Relaxed structures from a DFT study of interstitial Pt in LiTaO3 (R3c)

They can include metastable forms and reference structures, such as a clean host or a free molecule. Learned potentials proposed many of the starting structures, and made any amorphous part.

A periodic cell (Li16O48PtTa16, charge +5, net moment 1 μB), relaxed in HSE06 with forces of up to 0.23 eV/Å left:
81
Lattice="5.1374 -8.8982 0 -5.1374 -8.8982 0 -5.1374 -2.9661 -9.201" pbc="T T T"
Ta -5.215 -6.039 -8.559
Ta -5.08 -14.835 -8.523
Ta -2.606 -10.463 -8.521
Ta -7.765 -10.395 -8.38
O -6.777 -15.053 -7.555
O -1.548 -11.748 -7.57
O -1.937 -8.899 -7.592
O -4.141 -16.169 -7.519
O -1.668 -15.061 -7.516
O -4.515 -13.346 -7.488
O -6.741 -11.719 -7.464
O -4.226 -10.665 -7.546
O -7.07 -8.876 -7.478
O -4.192 -7.322 -7.523
O -4.495 -4.509 -7.536
O -4.239 -19.502 -7.4
Li -5.172 -17.802 -7.064
Li -2.595 -13.34 -6.996
Li -5.135 -9.001 -6.987
Li -2.548 -4.488 -6.852
Ta -2.543 -7.406 -6.442
Ta -2.581 -16.325 -6.273
Ta 0.009 -12.098 -6.32
Ta -5.207 -11.883 -6.216
O -3.583 -17.674 -5.246
O -3.27 -14.815 -5.241
O -6.149 -13.191 -5.206
O -1.061 -13.211 -5.22
O -3.473 -11.99 -5.194
O -0.886 -10.451 -5.178
O -5.753 -10.332 -5.232
O -3.477 -8.845 -5.177
O -0.991 -7.746 -5.236
O -6.079 -7.61 -5.21
O -3.153 -6.027 -5.21
O -3.558 -3.284 -5.227
Li -0.097 -5.957 -4.689
Li -2.584 -1.61 -4.66
Li -5.094 -5.909 -4.615
Pt -2.586 -10.403 -4.288
Ta -2.647 -13.544 -3.927
Ta -5.285 -8.83 -3.943
Ta 0.143 -8.847 -3.943
Li -2.568 -7.394 -3.887
Ta -2.595 -4.489 -3.89
O -1.991 -11.781 -3.003
O -4.09 -10.276 -3.005
O 0.961 -10.251 -2.956
O -1.735 -9.119 -3.013
O -1.649 -18.035 -2.904
O -1.591 -14.686 -2.91
O -4.245 -13.618 -2.917
O 0.911 -13.636 -2.938
O -4.426 -7.435 -2.93
O 0.627 -7.412 -2.909
O -1.635 -5.891 -2.936
O -1.972 -2.959 -2.945
Li -5.18 -11.931 -2.42
Li 0.011 -11.931 -2.381
Li 2.56 -7.438 -2.176
Li -2.662 -7.415 -1.82
Ta -0.015 -14.856 -1.576
Ta 2.544 -10.435 -1.61
Ta -0.062 -6 -1.578
Ta -2.601 -10.409 -1.399
O -1.055 -16.168 -0.67
O -0.627 -13.311 -0.651
O -3.566 -11.775 -0.601
O 1.548 -11.737 -0.627
O -0.936 -10.577 -0.602
O 1.927 -8.908 -0.649
O -1.091 -7.28 -0.597
O 1.568 -6.225 -0.633
O -0.693 -4.452 -0.634
O -0.942 -1.766 -0.646
O -3.266 -8.893 -0.545
O -3.554 -6.215 -0.547
Li -2.559 -13.476 -0.211
Li 5.027 -8.921 -0.112
Li -2.624 -4.514 -0.135
Li 0.004 -8.87 -0.022

A periodic cell (Li16O48PtTa16, charge +4), relaxed in HSE06 with forces of up to 0.16 eV/Å left:
81
Lattice="5.1374 -8.8982 0 -5.1374 -8.8982 0 -5.1374 -2.9661 -9.201" pbc="T T T"
Ta -5.091 -14.851 -8.518
Ta -2.606 -10.462 -8.522
Ta -5.202 -5.993 -8.526
Ta -7.754 -10.397 -8.389
O -6.784 -15.041 -7.563
O -1.567 -11.74 -7.561
O -4.23 -10.662 -7.552
O -1.945 -8.885 -7.612
O -4.158 -16.184 -7.513
O -1.682 -15.073 -7.526
O -4.511 -13.351 -7.493
O -6.738 -11.728 -7.469
O -7.067 -8.882 -7.479
O -4.193 -7.305 -7.521
O -4.547 -4.475 -7.522
O -4.229 -19.514 -7.437
Li -2.581 -13.347 -6.982
Li -5.127 -8.988 -6.977
Li -0.058 -8.948 -6.994
Li -2.603 -4.477 -6.862
Ta -2.539 -7.42 -6.425
Ta -2.59 -16.328 -6.269
Ta -0.041 -11.995 -6.232
Ta -5.197 -11.894 -6.216
O -3.582 -17.679 -5.247
O -3.268 -14.819 -5.237
O -6.144 -13.194 -5.204
O -1.07 -13.235 -5.235
O -3.477 -11.993 -5.193
O -0.786 -10.42 -5.207
O -5.753 -10.337 -5.239
O -3.484 -8.814 -5.196
O -0.997 -7.704 -5.235
O -6.088 -7.616 -5.212
O -3.161 -6.011 -5.216
O -3.554 -3.277 -5.23
Li -0.084 -5.969 -4.665
Li -5.1 -5.914 -4.639
Li -2.576 -1.602 -4.647
Pt -2.595 -10.407 -4.283
Ta 0.109 -8.902 -3.97
Ta -2.633 -13.526 -3.924
Ta -5.263 -8.844 -3.947
Li -2.568 -7.39 -3.891
Ta -2.599 -4.49 -3.898
O -1.956 -11.795 -3.006
O -4.11 -10.283 -2.998
O -1.75 -9.117 -3.016
O -1.641 -18.036 -2.914
O -1.594 -14.697 -2.913
O -4.24 -13.621 -2.926
O 0.906 -13.632 -2.943
O 0.981 -10.245 -2.942
O -4.423 -7.434 -2.935
O 0.585 -7.432 -2.928
O -1.647 -5.884 -2.933
O -1.968 -2.963 -2.947
Li 0.006 -11.922 -2.393
Li -0.044 -3.04 -2.391
Li 2.535 -7.451 -2.2
Li -2.65 -7.433 -1.826
Ta -0.011 -14.865 -1.58
Ta 2.549 -10.439 -1.61
Ta -0.063 -5.994 -1.586
Ta -2.597 -10.421 -1.428
O -1.044 -16.176 -0.667
O -0.628 -13.321 -0.652
O 1.928 -8.908 -0.651
O 1.575 -6.229 -0.651
O -0.936 -1.758 -0.65
O -3.56 -11.768 -0.594
O 1.553 -11.737 -0.622
O -0.931 -10.587 -0.612
O -3.249 -8.902 -0.558
O -1.082 -7.285 -0.601
O -3.543 -6.213 -0.562
O -0.668 -4.447 -0.637
Li -2.567 -13.475 -0.194
Li 5.049 -8.928 -0.051
Li -2.597 -4.509 -0.124
Li 0.004 -8.879 -0.031

A periodic cell (Li16O48PtTa16, charge +3, net moment 1 μB), relaxed in HSE06 with forces of up to 0.21 eV/Å left:
81
Lattice="5.1374 -8.8982 0 -5.1374 -8.8982 0 -5.1374 -2.9661 -9.201" pbc="T T T"
Li -2.6 -7.377 -9.088
Li -5.175 -11.836 -8.683
Ta -5.185 -14.771 -8.454
Ta -5.196 -5.89 -8.48
Ta -2.638 -10.354 -8.448
Ta -7.724 -10.35 -8.341
O -4.242 -19.442 -7.494
O -4.169 -16.088 -7.529
O -6.834 -15.011 -7.533
O -1.697 -14.985 -7.509
O -1.611 -11.658 -7.506
O -4.25 -10.592 -7.451
O -7.101 -8.805 -7.504
O -2.021 -8.817 -7.511
O -4.193 -7.188 -7.51
O -4.561 -4.353 -7.521
O -4.583 -13.254 -7.448
O -6.767 -11.673 -7.424
Li -5.221 -17.724 -7.06
Li -2.638 -13.284 -6.937
Li -5.155 -8.865 -6.883
Li -2.629 -4.455 -6.88
Ta -2.586 -16.217 -6.203
Ta -0.073 -11.862 -6.189
Ta -2.65 -7.37 -6.182
Ta -5.186 -11.848 -6.054
O -0.973 -7.569 -5.25
O -3.589 -17.594 -5.245
O -3.261 -14.739 -5.189
O -1.062 -13.15 -5.195
O -5.846 -10.302 -5.175
O -0.71 -10.31 -5.214
O -3.645 -8.667 -5.208
O -6.137 -7.588 -5.21
O -3.252 -5.829 -5.226
O -3.575 -3.143 -5.19
O -6.181 -13.147 -5.12
O -3.537 -12.013 -5.14
Li -0.026 -14.824 -4.598
Li -2.641 -10.295 -4.623
Li 2.532 -10.357 -4.546
Li -0.097 -5.899 -4.549
Ta 0.012 -8.846 -4.092
Ta -2.627 -13.323 -3.903
Ta -5.213 -8.878 -3.884
Ta -2.692 -4.389 -3.887
O -1.696 -17.983 -2.897
O -1.654 -14.619 -2.872
O -4.262 -13.531 -2.897
O 0.848 -13.53 -2.904
O -1.952 -11.782 -2.898
O -4.15 -10.14 -2.9
O 0.909 -10.088 -2.883
O -1.652 -8.978 -2.882
O 0.535 -7.371 -2.88
O -4.647 -7.299 -2.946
O -1.663 -5.789 -2.906
O -2.039 -2.885 -2.898
Li 0.008 -11.805 -2.297
Li 2.503 -7.416 -2.315
Li -0.104 -2.914 -2.302
Pt -2.578 -7.383 -2.003
Ta -0.162 -14.76 -1.584
Ta -2.604 -10.461 -1.622
Ta 2.523 -10.346 -1.571
Ta 0.038 -5.859 -1.566
Li 0.006 -8.863 -1.543
O -3.245 -8.76 -0.683
O -3.485 -6.121 -0.689
O -1.05 -16.097 -0.578
O -0.685 -13.249 -0.596
O -3.608 -11.647 -0.59
O 1.487 -11.629 -0.609
O -0.959 -10.452 -0.606
O 1.803 -8.81 -0.608
O 1.619 -6.085 -0.596
O -0.684 -4.375 -0.612
O -0.986 -1.66 -0.61
O -0.887 -7.286 -0.489
Li 2.508 -13.277 -0.035
Li 5.073 -8.851 -0.023

A periodic cell (Li16O48PtTa16, charge +2), relaxed in HSE06 with forces of up to 0.14 eV/Å left:
81
Lattice="5.1374 -8.8982 0 -5.1374 -8.8982 0 -5.1374 -2.9661 -9.201" pbc="T T T"
Ta -5.102 -14.893 -8.551
Ta -2.606 -10.449 -8.52
Ta -5.219 -5.981 -8.549
Ta -7.762 -10.414 -8.387
O -6.785 -15.062 -7.577
O -4.551 -13.361 -7.603
O -1.589 -11.75 -7.558
O -1.935 -8.909 -7.572
O -4.175 -7.298 -7.565
O -4.251 -19.509 -7.458
O -4.161 -16.199 -7.509
O -1.669 -15.102 -7.545
O -6.766 -11.77 -7.522
O -4.226 -10.672 -7.544
O -7.077 -8.91 -7.461
O -4.54 -4.456 -7.54
Li -5.149 -8.983 -6.978
Li -2.632 -13.391 -6.93
Li -2.605 -4.487 -6.902
Li -0.045 -8.975 -6.844
Ta -2.566 -7.409 -6.424
Ta -2.634 -16.394 -6.196
Ta -5.196 -11.951 -6.236
Ta -0.042 -11.991 -6.248
O -6.225 -13.245 -5.259
O -1.048 -13.241 -5.252
O -3.627 -12.394 -5.325
O -0.69 -10.356 -5.27
O -3.626 -17.65 -5.196
O -3.205 -14.895 -5.179
O -5.741 -10.388 -5.24
O -3.485 -8.777 -5.227
O -6.06 -7.665 -5.235
O -1.041 -7.676 -5.179
O -3.206 -6.011 -5.223
O -3.567 -3.254 -5.227
Li 2.492 -10.444 -4.636
Li -0.034 -5.984 -4.635
Li -5.142 -5.942 -4.638
Pt -2.508 -10.358 -4.366
Ta -5.237 -8.895 -3.969
Ta -2.615 -13.459 -3.925
Li -2.594 -7.401 -3.858
Ta -2.598 -4.477 -3.915
Ta -0.094 -8.912 -3.843
O -1.888 -11.789 -3.045
O -4.067 -10.264 -3.043
O 0.643 -7.362 -2.963
O -1.966 -2.958 -2.958
O -1.637 -18.057 -2.936
O -1.574 -14.708 -2.937
O -4.203 -13.576 -2.901
O 0.91 -13.642 -2.949
O 0.949 -10.241 -2.933
O -4.421 -7.457 -2.943
O -1.634 -5.85 -2.927
O -1.527 -8.799 -2.542
Li 0 -11.946 -2.355
Li 2.537 -7.445 -2.292
Li 0 -3.01 -2.332
Li -2.585 -7.375 -1.787
Ta -0.017 -14.894 -1.604
Ta 2.526 -10.428 -1.625
Ta -0.023 -6.002 -1.608
Ta -2.561 -10.333 -1.53
O -1.037 -16.2 -0.667
O -0.647 -13.353 -0.674
O 1.553 -11.766 -0.658
O -3.586 -11.67 -0.656
O 1.909 -8.903 -0.662
O -0.636 -4.415 -0.672
O -0.946 -10.661 -0.637
O -3.263 -8.879 -0.552
O -3.542 -6.203 -0.575
O 1.605 -6.204 -0.639
O -0.972 -1.731 -0.647
O -1.041 -7.189 -0.523
Li -2.602 -13.381 -0.235
Li -0.039 -8.922 -0.053
Li -2.559 -4.519 -0.053
Li 5.076 -8.935 -0.024

A periodic cell (Li16O48PtTa16, charge +1, net moment 1 μB), relaxed in HSE06 with forces of up to 0.12 eV/Å left:
81
Lattice="5.1374 -8.8982 0 -5.1374 -8.8982 0 -5.1374 -2.9661 -9.201" pbc="T T T"
Li -2.62 -7.365 -9.177
Li -2.608 -16.261 -9.131
Li -5.155 -11.796 -8.679
Ta -5.2 -14.781 -8.458
Ta -7.72 -10.368 -8.474
Ta -2.618 -10.349 -8.459
Ta -5.181 -5.898 -8.494
O -4.226 -19.473 -7.515
O -4.187 -16.082 -7.496
O -6.834 -15.005 -7.501
O -1.679 -15.015 -7.501
O -4.568 -13.261 -7.45
O -1.596 -11.67 -7.532
O -6.728 -11.642 -7.464
O -7.13 -8.815 -7.516
O -2 -8.829 -7.468
O -4.189 -7.218 -7.508
O -4.546 -4.39 -7.501
O -4.229 -10.578 -7.438
Li -5.174 -17.773 -7.045
Li -2.601 -13.314 -6.854
Li -5.206 -8.88 -6.916
Li -2.598 -4.41 -6.845
Ta -2.6 -16.256 -6.184
Ta -0.045 -11.856 -6.215
Ta -2.661 -7.383 -6.195
Ta -5.186 -11.865 -6.084
O -0.694 -10.307 -5.254
O -3.609 -17.609 -5.237
O -3.244 -14.761 -5.186
O -6.248 -13.125 -5.204
O -1.068 -13.135 -5.241
O -5.874 -10.325 -5.177
O -3.644 -8.673 -5.176
O -6.126 -7.612 -5.19
O -0.999 -7.552 -5.199
O -3.297 -5.83 -5.249
O -3.564 -3.152 -5.192
O -3.559 -12.044 -5.128
Li -0.133 -14.783 -4.668
Li 2.485 -10.373 -4.564
Li -2.608 -10.348 -4.555
Li -0.063 -5.855 -4.605
Ta -0.043 -8.867 -4.04
Ta -5.243 -8.951 -3.894
Ta -2.727 -4.408 -3.854
Ta -2.586 -13.304 -3.836
O -1.303 -5.547 -3.02
O -1.717 -18.005 -2.895
O -1.573 -14.649 -2.915
O 0.749 -13.365 -2.896
O -1.958 -11.792 -2.877
O -4.17 -10.197 -2.904
O 0.931 -10.115 -2.876
O -1.598 -9.159 -2.896
O -2.041 -2.901 -2.875
O -4.13 -13.538 -2.796
O -4.721 -7.47 -2.769
O 0.556 -7.424 -2.838
Pt -2.821 -6.816 -2.729
Li -0.082 -11.734 -2.274
Li 2.543 -7.387 -2.31
Li -0.058 -2.992 -2.273
Ta -0.077 -14.735 -1.565
Ta 2.505 -10.367 -1.565
Ta -2.636 -10.332 -1.573
Li -0.078 -8.868 -1.527
Ta 0.008 -5.93 -1.526
O -1.054 -16.052 -0.559
O -0.711 -13.256 -0.557
O -3.62 -11.657 -0.597
O 1.499 -11.649 -0.576
O -0.946 -10.485 -0.599
O -3.243 -8.847 -0.556
O 1.807 -8.825 -0.589
O -3.521 -6.071 -0.596
O 1.639 -6.094 -0.579
O -0.683 -4.405 -0.587
O -0.993 -1.665 -0.594
O -0.899 -7.302 -0.497
Li -0.045 -17.722 -0.028

A periodic cell (Li16O48PtTa16), relaxed in HSE06:
81
Lattice="5.1374 -8.8982 0 -5.1374 -8.8982 0 -5.1374 -2.9661 -9.201" pbc="T T T"
Li -2.542 -7.443 -9.151
Li 0.011 -11.887 -9.072
Ta -7.665 -10.381 -8.544
Ta -5.094 -5.912 -8.452
Ta -5.165 -14.828 -8.442
Ta -2.541 -10.375 -8.428
O -1.917 -8.777 -7.558
O -4.121 -16.106 -7.52
O -6.793 -15.003 -7.49
O -1.638 -15.037 -7.54
O -4.5 -13.286 -7.496
O -1.515 -11.674 -7.462
O -4.131 -7.244 -7.481
O -4.554 -4.387 -7.498
O -4.102 -19.481 -7.413
O -6.686 -11.642 -7.442
O -4.152 -10.584 -7.441
O -7.065 -8.904 -7.421
Li -7.752 -13.309 -6.954
Li -5.123 -17.756 -6.907
Li -2.53 -13.319 -6.889
Li -5.102 -8.911 -6.843
Ta -2.54 -16.239 -6.195
Ta -2.578 -7.447 -6.161
Ta -5.1 -11.899 -6.149
Ta -0.035 -11.754 -6.096
Li -7.572 -10.186 -5.861
O -0.889 -10.145 -5.404
O -3.373 -3.395 -5.432
O -3.643 -17.482 -5.291
O -3.151 -14.715 -5.218
O -3.476 -12.06 -5.167
O -5.752 -10.337 -5.218
O -3.599 -8.717 -5.196
O -6.091 -7.624 -5.161
O -0.941 -7.546 -5.193
O -6.056 -13.204 -5.122
O -0.963 -13.121 -5.147
O -3.196 -5.955 -5.148
Li -2.643 -10.335 -4.584
Li -5.037 -14.864 -4.543
Li -5.104 -5.922 -4.528
Ta -0.063 -8.885 -3.959
Pt 1.449 -11.058 -3.941
Ta -2.487 -4.586 -3.851
Ta -2.542 -13.336 -3.848
Ta -5.189 -8.928 -3.846
O 0.608 -7.302 -2.98
O -1.551 -14.654 -2.871
O 0.984 -13.682 -2.893
O -4.175 -13.554 -2.878
O -1.914 -11.819 -2.862
O -4.144 -10.228 -2.899
O -1.681 -9.118 -2.939
O -4.516 -7.418 -2.868
O -1.557 -5.854 -2.853
O -1.622 -18.007 -2.815
O -1.883 -3.066 -2.737
O 0.905 -9.833 -2.513
Li -2.591 -7.464 -2.357
Li 2.518 -7.44 -2.293
Li 0.042 -2.995 -2.221
Li -0.068 -11.979 -2.085
Ta 0.013 -14.869 -1.556
Ta -2.565 -10.382 -1.586
Ta 0.054 -5.954 -1.569
Ta 2.625 -10.39 -1.492
O -0.603 -13.297 -0.607
O -3.564 -11.686 -0.595
O 1.548 -11.671 -0.584
O -0.956 -10.593 -0.577
O -3.193 -8.851 -0.589
O -0.94 -7.275 -0.571
O 1.682 -6.193 -0.615
O -3.465 -6.133 -0.575
O -0.588 -4.431 -0.599
O -0.884 -1.679 -0.559
O -0.941 -16.146 -0.534
O 2.041 -8.871 -0.459
Li 2.588 -13.292 -0.029
Li 0.079 -8.94 -0.019

A periodic cell (Li16O48PtTa16, charge -1, net moment 1 μB), relaxed in HSE06 with forces of up to 0.13 eV/Å left:
81
Lattice="5.1374 -8.8982 0 -5.1374 -8.8982 0 -5.1374 -2.9661 -9.201" pbc="T T T"
Li -0.082 -11.812 -9.138
Li -2.593 -7.369 -9.145
Ta -5.166 -14.952 -8.558
Pt -3.893 -12.673 -8.499
Ta -7.666 -10.402 -8.463
Ta -5.162 -5.909 -8.454
Ta -2.641 -10.309 -8.406
O -6.864 -15.119 -7.586
O -4.144 -19.478 -7.455
O -4.121 -16.205 -7.533
O -1.644 -15.035 -7.466
O -6.7 -11.673 -7.457
O -1.458 -11.568 -7.475
O -7.068 -8.841 -7.518
O -4.171 -7.215 -7.459
O -4.505 -4.399 -7.472
O -1.877 -8.838 -7.419
O -4.177 -10.224 -7.236
O -4.81 -13.624 -7.079
Li -5.124 -17.824 -6.941
Li -7.629 -13.378 -6.881
Li -5.218 -8.753 -6.785
Li -2.36 -13.369 -6.649
Ta -2.591 -16.318 -6.187
Ta -5.088 -11.795 -6.212
Ta 0.02 -11.834 -6.161
Ta -2.578 -7.409 -6.191
O -3.576 -17.626 -5.181
O -3.184 -14.797 -5.199
O -1.011 -13.163 -5.204
O -3.489 -12.095 -5.194
O -5.793 -10.3 -5.172
O -0.647 -10.311 -5.164
O -6.087 -7.629 -5.207
O -0.919 -7.554 -5.166
O -3.167 -5.839 -5.23
O -6.189 -13.025 -5.09
O -3.549 -8.653 -5.115
O -3.527 -3.112 -5.13
Li -5.146 -14.68 -4.769
Li -2.611 -10.389 -4.618
Li 0.025 -14.812 -4.533
Li -7.659 -10.377 -4.544
Ta -5.188 -8.919 -3.877
Ta -0.025 -8.849 -3.927
Ta -2.572 -4.447 -3.881
Ta -2.564 -13.358 -3.845
O 0.881 -13.604 -2.966
O -1.651 -18.071 -2.905
O -1.594 -14.688 -2.908
O -4.217 -13.564 -2.898
O -1.961 -11.82 -2.924
O -4.146 -10.233 -2.92
O -4.542 -7.389 -2.881
O -1.581 -5.741 -2.867
O -1.945 -2.923 -2.863
O 0.938 -10.131 -2.797
O -1.599 -9.08 -2.814
O 0.621 -7.404 -2.819
Li -0.013 -11.91 -2.288
Li 2.597 -7.459 -2.257
Li -2.598 -7.375 -2.271
Li -0.034 -2.965 -2.301
Ta 0.008 -14.86 -1.569
Ta 2.513 -10.498 -1.559
Ta -2.65 -10.399 -1.583
Ta -0.007 -5.896 -1.57
Li -0.2 -8.918 -1.179
O 1.516 -12.017 -0.821
O -1.024 -10.713 -0.669
O 2.089 -8.694 -0.746
O -0.728 -13.354 -0.635
O -3.64 -11.705 -0.608
O -3.215 -8.877 -0.57
O -1.016 -7.242 -0.628
O -3.497 -6.178 -0.608
O -0.651 -4.401 -0.576
O -0.982 -1.699 -0.554
O -0.997 -16.078 -0.546
O 1.602 -6.09 -0.536
Li -2.574 -4.529 -0.001

A periodic cell (Li16O48PtTa16, charge -2), relaxed in HSE06 with forces of up to 0.17 eV/Å left:
81
Lattice="5.1374 -8.8982 0 -5.1374 -8.8982 0 -5.1374 -2.9661 -9.201" pbc="T T T"
Li -5.101 -11.806 -9.18
Li -2.63 -7.446 -9.167
Ta -5.079 -14.836 -8.491
Ta -2.557 -10.43 -8.457
Ta -7.705 -10.334 -8.484
Ta -5.065 -5.822 -8.369
O -4.559 -3.933 -8.03
O -4.071 -7.401 -7.634
O -4.112 -16.143 -7.496
O -6.713 -15.09 -7.51
O -1.655 -15.001 -7.537
O -4.497 -13.325 -7.478
O -6.706 -11.69 -7.53
O -4.221 -10.638 -7.506
O -1.915 -8.902 -7.486
O -7.015 -8.812 -7.52
O -4.116 -19.371 -7.425
Li -7.633 -13.37 -7.418
O -1.621 -11.661 -7.376
Li -5.091 -8.913 -6.982
Li -2.552 -13.324 -6.787
Li -0.016 -8.947 -6.811
Ta 0.142 -11.995 -6.271
Ta -2.555 -16.305 -6.196
Ta -5.18 -11.889 -6.177
Ta -2.515 -7.446 -6.204
Pt -4.246 -5.652 -5.889
O -0.778 -7.717 -5.351
O -3.484 -17.598 -5.171
O -3.159 -14.772 -5.191
O -6.171 -13.221 -5.225
O -3.573 -12.065 -5.163
O -5.8 -10.369 -5.195
O -0.538 -10.371 -5.221
O -3.582 -8.806 -5.24
O -6.075 -7.66 -5.188
O -1.09 -13.063 -5.148
O -3.445 -2.955 -5.116
Li -2.453 -10.43 -4.766
Li -2.531 -19.218 -4.522
O -2.747 -6.419 -4.492
Li 0.003 -5.989 -4.545
Li -0.431 -15.081 -4.1
Ta 0.002 -8.935 -3.952
Ta -2.665 -4.476 -3.999
Ta -5.104 -8.959 -3.905
Ta -2.583 -13.3 -3.847
O -1.648 -9.09 -2.983
O -1.634 -18.042 -2.926
O 0.889 -13.598 -2.881
O -4.183 -13.488 -2.858
O -1.912 -11.782 -2.877
O 0.979 -10.18 -2.867
O -4.627 -7.408 -2.858
O 0.567 -7.336 -2.945
O -2.001 -2.937 -2.92
O -1.631 -14.63 -2.811
O -4.156 -10.207 -2.834
Li -2.554 -7.279 -2.71
O -1.513 -5.504 -2.698
Li 0.027 -11.871 -2.35
Li 2.47 -7.412 -2.232
Li -0.102 -3.014 -2.178
Ta 2.582 -10.426 -1.63
Ta -2.515 -10.331 -1.59
Ta 0.005 -14.814 -1.496
Ta -0.008 -5.889 -1.547
O -3.107 -8.748 -0.691
O -0.946 -1.774 -0.671
O -0.67 -13.297 -0.578
O 1.557 -11.73 -0.619
O -0.905 -10.547 -0.568
O 1.977 -8.887 -0.591
O 1.698 -6.201 -0.627
O -3.494 -6.069 -0.563
O -0.947 -16.168 -0.544
O -3.473 -11.578 -0.502
O -0.942 -7.193 -0.531
O -0.485 -4.349 -0.508
Li -5.083 -8.962 -0.397
Li -2.418 -4.385 -0.001

A periodic cell (Li16O48PtTa16, charge +6, net moment 2 μB), relaxed in DD-RSH-CAM with forces of up to 0.26 eV/Å left:
81
Lattice="5.1374 -8.8982 0 -5.1374 -8.8982 0 -5.1374 -2.9661 -9.201" pbc="T T T"
Ta -5.211 -6.069 -8.574
Ta -5.086 -14.834 -8.514
Ta -2.609 -10.464 -8.521
Ta -7.813 -10.349 -8.419
O -4.242 -10.691 -7.553
O -1.946 -8.928 -7.561
O -4.123 -16.148 -7.511
O -6.76 -15.093 -7.536
O -1.646 -15.099 -7.516
O -4.522 -13.343 -7.461
O -6.823 -11.749 -7.5
O -1.567 -11.743 -7.549
O -7.093 -8.902 -7.453
O -4.175 -7.321 -7.52
O -4.508 -4.531 -7.531
O -4.256 -19.507 -7.409
Li -5.163 -17.772 -7.1
Li -2.577 -13.405 -7.113
Li -5.129 -8.991 -6.997
Li -2.584 -4.561 -6.854
Ta 0.019 -12.114 -6.366
Ta -2.548 -7.439 -6.424
Ta -2.583 -16.317 -6.261
Ta -5.356 -11.868 -6.341
O -3.589 -17.648 -5.228
O -3.224 -14.789 -5.226
O -6.157 -13.157 -5.213
O -1.118 -13.134 -5.223
O -5.72 -10.364 -5.23
O -0.991 -7.777 -5.214
O -6.085 -7.628 -5.205
O -3.124 -6.034 -5.207
O -3.593 -3.306 -5.228
O -3.485 -11.867 -5.143
O -0.878 -10.434 -5.147
O -3.476 -8.822 -5.141
Li -5.222 -14.813 -4.726
Li -5.071 -5.913 -4.645
Li -2.599 -1.614 -4.636
Pt -2.592 -10.387 -4.235
Ta -2.579 -13.575 -3.874
Ta -5.272 -8.826 -3.946
Ta 0.161 -8.805 -3.922
Li -2.563 -7.387 -3.887
Ta -2.598 -4.495 -3.894
O -1.988 -11.783 -2.987
O -4.075 -10.254 -2.982
O 0.962 -10.223 -2.954
O -1.735 -9.136 -3.007
O -1.624 -18.059 -2.902
O -1.577 -14.736 -2.892
O 0.912 -13.656 -2.941
O -4.208 -13.595 -2.929
O -4.439 -7.439 -2.917
O 0.646 -7.387 -2.891
O -1.618 -5.872 -2.938
O -1.998 -2.969 -2.941
Li 0.031 -11.923 -2.385
Li -0.059 -3.034 -2.422
Li 2.576 -7.475 -2.152
Li -2.658 -7.421 -1.832
Ta -0.011 -14.86 -1.576
Ta 2.552 -10.438 -1.619
Ta -0.056 -5.995 -1.582
Ta -2.597 -10.419 -1.386
O 1.958 -8.903 -0.653
O -1.051 -16.149 -0.649
O -0.603 -13.323 -0.64
O -3.565 -11.766 -0.577
O 1.536 -11.709 -0.617
O -0.945 -10.584 -0.573
O -3.256 -8.889 -0.557
O -1.095 -7.258 -0.599
O -3.543 -6.208 -0.553
O 1.561 -6.228 -0.618
O -0.682 -4.453 -0.64
O -0.952 -1.791 -0.639
Li -2.547 -13.478 -0.196
Li 5.014 -8.934 -0.183
Li -2.625 -4.482 -0.153
Li 0.022 -8.864 -0.113

A periodic cell (Li16O48PtTa16, charge +5, net moment 1 μB), relaxed in DD-RSH-CAM with forces of up to 0.15 eV/Å left:
81
Lattice="5.1374 -8.8982 0 -5.1374 -8.8982 0 -5.1374 -2.9661 -9.201" pbc="T T T"
Ta -5.219 -6.057 -8.572
Ta -5.084 -14.832 -8.518
Ta -2.604 -10.465 -8.522
Ta -7.762 -10.395 -8.382
O -1.535 -11.742 -7.575
O -1.943 -8.917 -7.573
O -4.127 -16.148 -7.517
O -6.763 -15.087 -7.54
O -1.649 -15.075 -7.509
O -4.533 -13.345 -7.481
O -6.732 -11.701 -7.461
O -4.212 -10.676 -7.542
O -7.095 -8.88 -7.47
O -4.184 -7.319 -7.526
O -4.484 -4.529 -7.546
O -4.232 -19.521 -7.402
Li -5.153 -17.792 -7.107
Li -2.6 -13.34 -7.005
Li -5.141 -9.006 -6.995
Li -2.519 -4.5 -6.862
Ta 0.025 -12.133 -6.359
Ta -2.558 -7.43 -6.43
Ta -2.583 -16.32 -6.269
Ta -5.199 -11.873 -6.209
O -3.604 -17.648 -5.238
O -3.247 -14.806 -5.235
O -6.157 -13.171 -5.208
O -1.062 -13.188 -5.231
O -3.492 -11.983 -5.168
O -0.892 -10.465 -5.171
O -5.747 -10.328 -5.233
O -3.491 -8.821 -5.162
O -1.003 -7.774 -5.222
O -6.097 -7.621 -5.201
O -3.134 -6.037 -5.204
O -3.569 -3.303 -5.233
Li -0.096 -5.943 -4.71
Li -2.594 -1.609 -4.673
Li -5.096 -5.909 -4.618
Pt -2.615 -10.4 -4.261
Ta -2.638 -13.523 -3.926
Ta -5.281 -8.829 -3.948
Ta 0.138 -8.821 -3.925
Li -2.575 -7.396 -3.885
Ta -2.595 -4.492 -3.894
O -1.994 -11.778 -2.994
O -4.094 -10.262 -2.994
O 0.956 -10.232 -2.961
O -1.738 -9.132 -3.014
O -1.638 -18.049 -2.901
O -1.583 -14.659 -2.908
O -4.228 -13.627 -2.912
O 0.923 -13.647 -2.936
O -4.447 -7.433 -2.928
O 0.628 -7.402 -2.898
O -1.623 -5.879 -2.941
O -1.993 -2.964 -2.943
Li -5.184 -11.932 -2.442
Li 0.014 -11.932 -2.384
Li 2.573 -7.432 -2.178
Li -2.666 -7.412 -1.816
Ta -0.013 -14.851 -1.579
Ta 2.545 -10.436 -1.616
Ta -0.06 -5.996 -1.579
Ta -2.601 -10.417 -1.399
O -1.065 -16.149 -0.672
O -0.608 -13.315 -0.643
O -3.573 -11.765 -0.599
O 1.537 -11.715 -0.625
O -0.952 -10.591 -0.586
O 1.944 -8.908 -0.647
O -1.094 -7.264 -0.598
O 1.559 -6.232 -0.625
O -0.688 -4.455 -0.634
O -0.955 -1.783 -0.644
O -3.246 -8.896 -0.548
O -3.561 -6.228 -0.548
Li -2.55 -13.478 -0.217
Li 5.025 -8.919 -0.151
Li -2.636 -4.513 -0.146
Li 0.004 -8.87 -0.024
